rhombohedral boron monophosphide (R-3m, rhombohedral) by PBE+D3(BJ) => bulk modulus K 169 GPa; vs measured: BP (cubic, F-43m): bulk modulus 165 GPa
tetragonal Hf2NbN3 (I4/mmm, tetragonal), +2.4% [001] uniaxial strain, lateral dimensions fixed by DFT (r2SCAN) => average distance from each atom to its closest neighbor 2.209 Å, min. N–1NN distance 2.174 Å, longest N bond length in the first coordination shell 2.378 Å
trigonal GaAl3N4 (P3m1, trigonal), (0001)-plane biaxial strain: -1.5%, cell clamped out of plane by DFT-PBEsol => static relative permittivity 8.7
monoclinic magnesium germanium nitride (P2_1/c, monoclinic), -2% (010) biaxial strain by RPBE => calculated lowest direct band-gap energy E_dir 2.231 eV; vs measured: MgGeN2 (Pna21): band gap 4.28 eV (film, optical transmittance)
Si3Ge2Sn (P3m1), +1.2% biaxial strain in the (0001) plane by GFN1-xTB (tight binding) => energy relative to the unstrained structure 2.855 meV atom⁻¹, mean in-plane stress σ∥ (positive = tensile) 1.547 GPa
tetragonal AlGaAs2 (P-4m2, tetragonal) by GW (G₀W₀@PBE) => calculated lowest direct band-gap energy E_dir 1.776 eV
orthorhombic Ni2GeSi (Pmn2_1, orthorhombic), +2.4% uniaxial strain parallel to [001] by DFT-PBE => V/N 13.1 Å³/atom
Pb3ZrSn2O9 (Cmmm) by MACE-MPA-0 (machine-learned potential) => V/N 14.3 Å³/atom
trigonal TiZrS4 (P3m1, trigonal), -0.75% uniaxial strain parallel to [11-20] by PBE+D3(BJ) => lowest zone-centre optic mode frequency (negative when imaginary) 20.62 1/cm
trigonal lanthanum scandium oxide (P-3m1, trigonal), keeping the LaYO3 lattice by DFT (r2SCAN) => calculated band gap 3.52 eV; vs measured: unstrained LaScO3 (Pnma): band gap 6.0 eV (onset of optical conductivity)
orthorhombic MnCoFe6 (Pmm2, orthorhombic), external pressure of 16 GPa by DFT-PBEsol => mean density of states in a window of roughly ±0.2 eV centred on EF 1.115 states/eV per atom
Cu2O (Pn-3m), +2.4% biaxial strain in the (001) plane by DFT (r2SCAN) => density 6.139 g/cm³, average distance from each atom to its closest neighbor 1.847 Å, min. Cu–1NN distance 1.847 Å, longest Cu bond length in the first coordination shell 1.847 Å, (001) out-of-plane strain -4.309 %; vs measured: unstrained Cu2O (cubic, Pn-3m): density 6 g/cm³ (298 K)